We ran HSE06@PBE on ZnMg2O3 (#187) and found that its calculated widest gap near the Fermi level is 3.680 eV and its calculated gap between filled and empty levels is 3.680 eV. When a substitutional Cu impurity at the Mg site (CuMg) in ZnCdMgO3 (#156) ((0001)-oriented, in-plane biaxial strain of -1%, 1 of 4 sites doped) is calculated with HSE (remark: doubtful: the cell's symmetry or starting geometry may have kept it from a lower structure), the calculated widest gap near the Fermi level is 0.858 eV and the calculated gap between filled and empty levels is 0.000 eV. When a substitutional Fe impurity at the Si site (FeSi) (site 2 of 2) in ordered Ge0.25Si0.75O2 (#71) (site fraction 1/9) is calculated with HSEsol, the calculated widest gap near the Fermi level is 1.751 eV, the calculated gap between filled and empty levels is 1.751 eV, the net spin moment of the cell is 2 μB and the largest spin moment on one atom is 1.720 μB. When neutral H in an interstitial position (H_i) in Al4Ga4P5As3 (#8) (simulation box of 32 atoms) is calculated with GGA-PBE, the calculated widest gap near the Fermi level is 0.960 eV and the calculated gap between filled and empty levels is 0.000 eV. When Sn substituting for In (site 3 of 5) in In5Al2P6As (Imm2) (10% Sn) is calculated with r²SCAN, the calculated widest gap near the Fermi level is 1.020 eV and the calculated gap between filled and empty levels is 0.000 eV. When a neutral O vacancy (site 4 of 5) in AlPb2TaO6 (Pmm2) (40-atom cell) is calculated with HSE, the calculated widest gap near the Fermi level is 1.541 eV and the calculated gap between filled and empty levels is 0.660 eV. When silicon is calculated with HSE, the calculated widest gap near the Fermi level is 1.249 eV and the calculated gap between filled and empty levels is 1.249 eV. When it is measured, the band gap is 1.1 eV (diamond structure, 0 K). When a substitutional Sn impurity at the Cr site (SnCr) in copper chromium disulfide (#160) (site fraction 1/7) is calculated with r2SCANh, the calculated widest gap near the Fermi level is 0.527 eV, the net spin moment of the cell is 17 μB and the largest spin moment on one atom is 3.073 μB. As measured, CuCrS2 (R3m) has a band gap of 0.83 eV (nanostructure, UV-vis-NIR absorption). We ran r²SCAN on a neutral N vacancy (VN) in zinc-blende aluminum nitride (simulation box of 54 atoms) and found that its calculated widest gap near the Fermi level is 2.931 eV and its calculated gap between filled and empty levels is 0.000 eV. When undoped AlN (zinc blende, F-43m) is measured, the band gap is 5.34 eV (indirect). We ran PBE+D3 on a neutral As-on-Ga antisite (AsGa) in CuPt-ordered Ga0.5Al0.5As (simulation box of 28 atoms) and found that its calculated widest gap near the Fermi level is 0.634 eV and its calculated gap between filled and empty levels is 0.634 eV. We ran r²SCAN on Al substituting for Si in α-quartz SiO2 (P3221) (1 in 9) and found that its calculated widest gap near the Fermi level is 6.144 eV and its calculated gap between filled and empty levels is 0.000 eV. In the lab, undoped SiO2 (quartz, P3121) shows a band gap of 9.0 eV (approximate). We ran GGA-PBEsol on a neutral Al-on-Sb antisite (AlSb) in Al3AsSb2 (#8) (-1% biaxial strain in the (001) plane, 30-atom supercell) and found that its calculated widest gap near the Fermi level is 0.574 eV and its calculated gap between filled and empty levels is 0.000 eV. We ran HSE06@PBE on a neutral Tl-on-Bi antisite (TlBi) in BiTlF4 (#4) (simulation box of 24 atoms) and found that its calculated widest gap near the Fermi level is 3.324 eV and its calculated gap between filled and empty levels is 3.324 eV. When a substitutional Cl impurity at the O site (ClO) in zinc oxide (site fraction 1/18) is calculated with GGA-PBE, the calculated widest gap near the Fermi level is 0.793 eV and the calculated gap between filled and empty levels is 0.000 eV. Experiment gives undoped ZnO (P63mc) a band gap of 3.37 eV (powder, 10 K, photoluminescence). When a neutral F interstitial in rhombohedral BiFeO3 (R3c) (30-atom cell) is calculated with LDA, the calculated widest gap near the Fermi level is 0.406 eV and the calculated gap between filled and empty levels is 0.406 eV. When 3R-CuLaO2 is calculated with PBEsol0, the calculated widest gap near the Fermi level is 4.643 eV and the calculated gap between filled and empty levels is 4.643 eV.